## ordered W0.5Mo0.5Se2, nanosheet
r²SCAN results
electron effective mass m*: 0.41 mₑ

## 4H-Si (space group P63/mmc)
GGA-PBEsol results
cell volume per atom: 20 Å^3/atom
expt.: Si (Fd-3m): volume = 20.02 Å³/atom (300 K, diffraction)

## monoclinic ordered GaP0.25As0.5Sb0.25 (space group Cm), constrained to the In4PAs2Sb lattice
PET-MAD-S 1.6+D3(BJ) (machine-learned potential) results
remark: without LO-TO splitting
highest-frequency Γ mode without LO–TO splitting: 270 cm-1

## wurtzite ZnS (space group P6_3mc), -3% uniaxial strain parallel to [11-20]
GW (G₀W₀@PBE) results
theoretical minimum direct band gap: 3.328 eV
expt.: unstrained ZnS (2H, P63mc): band gap = 3.91 eV (2 K, gap at Gamma)

## trigonal CuCdInO3 (space group P3m1), at 10 GPa
r²SCAN results
electronic DOS in a window of about ±0.2 eV centered on the Fermi energy: 0.335 states/eV per atom

## CuAlAsCl (space group R3m)
GGA-PBEsol results
a-axis length: 3.954 Å
c lattice constant: 18.85 Å
crystal density: 3.921 g/cm³
nearest-neighbor distance averaged over all atoms: 2.327 Å
minimum distance from Al to its nearest neighbors: 2.347 Å
longest Al bond length in the first coordination shell: 2.397 Å

## InGaAlAs3 (space group P3m1)
SevenNet-0 (machine-learned potential) results
bulk elastic modulus: 53 GPa

## rhombohedral ordered Ge1.5Si1.5N4 (space group R3)
GGA-PBEsol results
wavenumber of the lowest-lying optical phonon at the Brillouin zone centre (negative if imaginary): 171.6 cm-1